Simulation summary

orthorhombic CuLi₂O₂ [No. 71] by WC (remark: doubtful: it includes the strain energy of another functional's geometry) → enthalpy of formation -1.38 eV per atom; vs observed: formation enthalpy -780.6 kJ/mol, or -1.618 eV/atom (powder, 298 K, HCl solution calorimetry at room temperature)
WTiN2 [P-3m1] by PBEsol → atomic volume 9.7 Å3/atom
rhombohedral Os₂MgLiO₆ [No. 155] by MACE-MPA-0 (machine-learned potential) → enthalpy of formation -1.53 eV per atom
C54-TiSi₂, neutral N in an interstitial position (Nᵢ), 36-atom simulation cell, -3% equibiaxial strain parallel to (010) by LDA → DOS near EF (about ±0.4 eV) 0.338 states/eV per atom
trigonal Zn₃Hg₃Se₃Te₂S [No. 157] by Stillinger-Weber (force field) → isotropic aggregate VS 1.853 km s⁻¹, θD from the mean sound velocity 207.1 K
(112̄0)-oriented rhombohedral NbNaO₃ surface [No. 161], slab thickness = 8.1 Å by PBE0@PBE → computed band gap 5.45 eV; vs observed: bulk NbNaO3 (Pbcm): band gap 3.48 eV
NbTi3O8 [Cmmm], In substituting for Ti (site 1 of 2), 1 in 6 by PW91+U (remark: doubtful) → DOS near EF (about ±0.4 eV) 0.201 states/eV per atom
(110)-oriented tetragonal Au₂NiPd surface [No. 123], slab thickness = 8.3 Å by PBE → nearest-neighbor distance averaged over all atoms 2.668 Å, film thickness (nucleus to nucleus) 6.196 Å, minimum atomic pair distance r_min 2.583 Å
rhombohedral GaAl₃In₂Y₂O₁₂ [No. 146] by r2SCAN → directionally averaged hole effective mass (harmonic mean) 1.752 m_e
rock-salt VC [Fm-3m], Mo substituting for V, 1 in 16 by LAK → DOS near EF (about ±0.4 eV) 0.530 states/eV per atom
monoclinic AlSe [No. 12], nanosheet, 5 monolayers by r2SCAN+D3(BJ) → computed band gap 1.60 eV
SrGa2Al2 [Imm2], neutral Ga vacancy (5-fold site), 25-atom cell by PBEsol → mean outward NN displacement Δr around the defect -0.272 Å, maximum atomic displacement in the host lattice 0.355 Å
(100)-oriented TiAl3-type Ga₃Nb surface, slab thickness = 5.7 Å by MACE-MPA-0 (machine-learned potential) → surface formation energy 1.52 J m-2
(001)-oriented monoclinic Cd₂P₃I surface [No. 15], slab thickness = 14.7 Å by PBEsol → electron work function 4.95 eV
monoclinic AlGa₂In₃P₆ [No. 6] by HSE06@PBE → computed band gap 1.69 eV
Pd2Ni3 [I4/mmm] by PBE → DOS near EF (about ±0.4 eV) 1.509 states/eV per atom, spin polarization near EF -63.34 %, maximum site-projected spin moment 0.771 μ_B